{"formula": "MgBi2O6", "sg": "P42/mnm", "case": "Mn substituting for Bi, 1 in 8", "xc": "r2SCAN+rVV10", "net spin magnetic moment per cell [μB]": 2.009, "maximum atom-resolved spin moment [μB]": 2.513}
{"formula": "La3AuS6", "sg": "P-1", "xc": "PBEsol", "Debye temperature from elastic constants [K]": 209.6}
{"formula": "SiC₂N₄", "sg": "No. 224", "case": "Au substitutional on Si (Au_Si), sublattice concentration 1/8", "xc": "r2SCAN+D3(BJ)-ATM", "ΔE_sub [eV]": 10.7}
{"formula": "TaMn₂Ga", "sg": "No. 123", "case": "Ti substitutional on Ta (Ti_Ta), sublattice concentration 1/8", "xc": "GAM", "remark": "doubtful", "electronic density of states near the Fermi level (within about 0.4 eV) [states/eV per atom]": 0.803, "spin polarization near the Fermi level [%]": 4.89, "net spin magnetic moment per cell [μB]": 29.65, "maximum atom-resolved spin moment [μB]": 2.434}
{"formula": "Ti₂Co₄Al₃", "sg": "No. 164", "case": "Si substitutional on Al (Si_Al) (14-fold site), sublattice concentration 1/12", "xc": "HSE12", "electronic density of states near the Fermi level (within about 0.4 eV) [states/eV per atom]": 0.211, "spin polarization near the Fermi level [%]": 54.16, "net spin magnetic moment per cell [μB]": 21.05, "maximum atom-resolved spin moment [μB]": 1.794}
{"formula": "orthorhombic antiperovskite Sr₃SiO", "xc": "r2SCAN", "lattice parameter a [Å]": 7.153, "unit-cell parameter b [Å]": 10.11, "c lattice constant [Å]": 7.131, "crystallographic density Dx [g/cm³]": 3.954, "mean nearest-neighbour distance [Å]": 2.688, "average nearest-neighbor distance around Si (CN = 8) [Å]": 3.378, "experimental value": "a = 7.117, b = 10.074, c = 7.125 Å (diffraction, on the paper's own axes)"}
{"formula": "Hf₂PtNiSi₂(112̄0) surface", "sg": "No. 160", "case": "6.3 Å thick layer", "xc": "r2SCAN+rVV10", "electron work function [eV]": 4.2}
{"formula": "GaAl2N3", "sg": "I-4m2", "case": "(100) surface, 4.7 Å film", "xc": "HISS", "CBM depth below vacuum [eV]": 3.1}
{"formula": "Cd₅S₃Se₂", "sg": "No. 71", "xc": "PBEsol", "formation energy [eV per atom]": -0.5}
{"formula": "Pd6NiAg", "sg": "P4/mmm", "case": "neutral Ni-on-Pd antisite (next to 2 Ag, 2 Ni and 8 Pd), 32-atom cell, from the pure elements", "xc": "PBEsol", "ΔEf [eV]": 0.3}
{"formula": "Ni3Se4O10Cl2", "sg": "C2/m", "xc": "LDA+SOC", "remark": "not the ground state", "maximum atom-resolved spin moment [μB]": 1.505, "highest atom-resolved orbital moment mL in absolute value [μB]": 0.194}
{"formula": "ScMnGe", "sg": "No. 62", "xc": "PBEsol", "remark": "not the ground state", "formation energy [eV per atom]": -0.6}
{"formula": "Pt₃TeSe₅", "case": "Sb substitutional on Te (Sb_Te) in a sheet, sublattice concentration 1/4", "xc": "PBEsol", "ΔE_sub [eV]": 0.9}
{"formula": "Bi2Sb4S4Te5", "sg": "Cm", "case": "sheet, 2 layers", "xc": "optPBE-vdW", "ionisation energy [eV]": 5.2}
{"formula": "Y₃Cu₇Zn₂", "sg": "No. 12", "case": "Sc substitutional on Y (Sc_Y) (16-fold site), sublattice concentration 1/9", "xc": "vdW-DF3-opt1", "remark": "doubtful: it includes the strain energy of another functional's geometry", "ΔE_sub [eV]": -0.1}
{"formula": "Sc₂Pt₂Ga", "case": "(100)-oriented film, thickness ≈ 8 Å, indices referred to the ordered cell", "xc": "HSE06", "calculated band-gap energy [eV]": 0.0}